{"formula": "MgZn3O4", "sg": "No. 156", "case": "(0001) plane strained biaxially by +1.6%, remaining dimensions unchanged", "xc": "WC", "calculated smallest valence-to-conduction band gap at the same k-point [eV]": 1.069, "measured": "MgZn3O4 (alloy, P63mc): band gap 3.83 eV (film, optical absorption)"}
{"formula": "ZnSnS2", "sg": "P-6m2", "xc": "rev-vdW-DF2", "cell volume per atom [Å3/atom]": 27.6}
{"formula": "Mn2Ni2Nb2O9", "sg": "No. 165", "xc": "r²SCAN", "magnetic moment [μ_B/atom]": 0.00}
{"formula": "ZrNBr", "sg": "Pmmn", "case": "-0.8% biaxial strain in the (001) plane", "xc": "r2SCAN+D3(BJ)", "cell volume per atom [Å3/atom]": 21.3, "measured": "unstrained ZrNBr (Pmmn): volume 21.37 Å³/atom (diffraction)"}
{"formula": "CdI2-type hafnium diselenide", "case": "uniaxial strain ε = -0.5% along [11-20]", "xc": "PBE+D3(BJ)", "average Poisson strain [%]": 0.086}
{"formula": "trigonal tellurium", "sg": "No. 152", "xc": "PET-MAD-S 1.6+D3(BJ) (machine-learned potential)", "remark": "without LO-TO splitting", "highest Γ-point phonon frequency [cm-1]": 136, "measured": "highest zone-centre phonon 140 cm⁻¹ (trigonal, 300 K, Raman scattering)"}
{"formula": "ThB12", "sg": "Fm-3m", "case": "-1.2% biaxial strain in the (111) plane", "xc": "r²SCAN", "mean density of states in a window of roughly ±0.4 eV centred on EF [states/eV per atom]": 0.121, "energy relative to the unstrained structure [meV per atom]": 4.844, "mean in-plane stress σ∥ (positive = tensile) [GPa]": -7.835}
{"formula": "TiPdAgIn", "sg": "No. 216", "case": "pressurized to 4 GPa", "xc": "PET-OMat-S (machine-learned potential)", "cell volume per atom [Å3/atom]": 17.0}
{"formula": "Sn5S3Se7", "sg": "No. 8", "case": "+3.6% [010]/[100] shear strain", "xc": "PBE+D3(BJ)", "calculated band gap [eV]": 0.50}
{"formula": "KBiO2", "sg": "No. 166", "xc": "r²SCAN", "ΔHf [eV/atom]": -1.37}
{"formula": "Cd3ZnTe2Se2", "sg": "Amm2", "case": "-3.6% uniaxial strain along [001]", "xc": "HSE06@PBE", "calculated smallest valence-to-conduction band gap at the same k-point [eV]": 1.254}
{"formula": "Ga3Al4P2As5", "sg": "No. 8", "case": "(010) plane strained biaxially by -3%, remaining dimensions unchanged", "xc": "PBEsol", "average nearest-neighbor distance ⟨dNN⟩ [Å]": 2.360, "shortest As–neighbor distance in the first coordination shell [Å]": 2.389, "maximum first-shell As–neighbour separation r_max [Å]": 2.407}
{"formula": "GeSi2O6", "sg": "No. 21", "case": "uniaxial strain ε = -0.8% along [001]", "xc": "PBE", "maximum first-shell O–neighbour separation r_max [Å]": 1.744, "average Poisson strain [%]": 0.340}
{"formula": "MgSnCSe", "sg": "R3m", "case": "-2.4% uniaxial strain along [11-20], other dimensions held", "xc": "rSCAN", "calculated band gap [eV]": 0.00}
{"formula": "HoAuSn", "sg": "No. 216", "case": "+3% (001) biaxial strain", "xc": "PBEsol", "cell volume per atom [Å3/atom]": 25.6, "measured": "unstrained HoAuSn (F-43m): volume 24.22 Å³/atom (diffraction)"}
{"formula": "Al4As3Sb", "sg": "R3m", "case": "+1.2% biaxial strain in the (10-10) plane", "xc": "GFN1-xTB (tight binding)", "cell volume per atom [Å3/atom]": 22.9}
{"formula": "Ru3PtNi3Ge4", "sg": "No. 156", "case": "-1.5% (0001) biaxial strain", "xc": "MACE-MPA-0 (machine-learned potential)", "energy relative to the unstrained structure [meV per atom]": 5.782, "mean in-plane stress σ∥ (positive = tensile) [GPa]": -4.252}
{"formula": "GeSnBr2I2", "sg": "No. 160", "case": "uniaxial strain ε = -1.2% along [1-100]", "xc": "rev-vdW-DF2", "cell volume per atom [Å3/atom]": 34.6}
{"formula": "SnWO5", "sg": "No. 26", "case": "uniaxial strain ε = -2% along [001]", "xc": "r2SCAN+SOC", "cell volume per atom [Å3/atom]": 15.5}
{"formula": "La2Lu2N3F3", "sg": "No. 6", "case": "-1% (001) biaxial strain", "xc": "r²SCAN", "electron effective mass [m_e]": 0.78}
{"formula": "Zr6C5N", "sg": "No. 164", "xc": "SevenNet-0 (machine-learned potential)", "compression modulus [GPa]": 236}
{"formula": "PdAuPb4", "sg": "No. 97", "case": "-2.4% (001) biaxial strain", "xc": "PBE", "cell volume per atom [Å3/atom]": 25.2}
{"formula": "1T-tin diselenide", "xc": "LDA", "compression modulus [GPa]": 38}
{"formula": "aluminum fluoride (AlF3)", "sg": "No. 221", "case": "uniaxial strain ε = +1.5% along [001]", "xc": "PBEsol", "softest optical mode frequency at q = 0 (negative if unstable) [cm-1]": 206.4, "average high-frequency dielectric constant": 1.915, "directionally averaged long-wavelength refractive index": 1.384, "birefringence n∥ − n⊥ relative to the optic axis": 0.004, "measured": "unstrained AlF3 (R-3c): refractive index 1.38 (at 589 nm)"}